First-principles data

When Mg2EuGe2 in Fmmm is calculated with PBEsol, the magnetic moment is 1.40 μB per atom.
When Fe6Pd8CoNi in Cmmm is calculated with HSE06, the magnetic moment is 1.60 μB per atom.
We ran r²SCAN on CuNi2Co in R-3m and found that its magnetic moment is 0.80 μB per atom.
We ran SCAN+rVV10 on HfNbVMoO6 in R3 (remark: doubtful) and found that its magnetic moment is 0.31 μB per atom.
When the (11-20) surface of GdKTe2 in R-3m (d_slab = 8.9 Å) is calculated with HSE12, the magnetic moment is 1.75 μB per atom.
We ran HSE06 on the (001) surface of Gd2ZrO5 in Cmcm (16.3 Å film) and found that its magnetic moment is 1.75 μB per atom.
When a sheet of MnAsS4 in C2/m (1 layer) is calculated with LDA, the magnetic moment is 0.33 μB per atom.
We ran optPBE-vdW on the (100) surface of Ni5Pd2Pt2 in C2/m (d_slab = 10.4 Å) and found that its magnetic moment is 0.55 μB per atom.
When CuMn4S8 in F-43m is calculated with HSE06 (remark: not the ground state), the magnetic moment is 1.00 μB per atom.
We ran HSE06 on the (0001) surface of rhombohedral neodymium oxyfluoride (d_slab = 13.0 Å) and found that its magnetic moment is 1.00 μB per atom.
When PtFe3 in I4/mmm is calculated with HISS (remark: doubtful: the run may have ended in a false, metastable or unconverged electronic or spin state), the magnetic moment is 2.46 μB per atom. Experiment gives Fe0.75Pt0.25 (Pm-3m) a saturation moment per atom of 2.15 μB.
When orthorhombic perovskite VYbO3 is calculated with PBEsol (remark: doubtful), the magnetic moment is 0.20 μB per atom.